First-principles data

Task: estimate the r2SCAN meta-GGA result for YAlO3 (Pnma) (at 6 GPa).
Answer: first-shell Y bond distance (max.) 2.558 angstrom and volumetric strain -2.688 %

Q: What does PET-OMat-S (machine-learned potential) give for BeCuGe2As4 (I-42m, #121)?
A: The Voigt–Reuss–Hill shear modulus is 28.18 GPa, the modulus of elasticity (Hill average) is 74.00 GPa, the single-crystal elastic constant C11 is 93.60 GPa, the single-crystal elastic constant C12 is 54.25 GPa, the single-crystal elastic constant C13 is 53.76 GPa and the single-crystal elastic constant C33 is 83.77 GPa.

Task: estimate the r2SCAN meta-GGA result for BaAu2O4 (I41/a) (+2.4% uniaxial strain along [001]).
Answer: atomic volume 15.4 Å^3/atom
As measured, unstrained BaAu2O4 (I41/a) has a volume of 15.14 Å³/atom (diffraction).

Q: What does GW (G0W0@HSE06) give for chalcopyrite AgInTe2 (-2.4% isotropic strain within the (100) plane)?
A: The theoretical lowest direct bandgap is 1.102 eV.
Measurements on unstrained AgInTe2 (I-42d) find a smallest direct gap of 1.12 eV (300 K, absorption).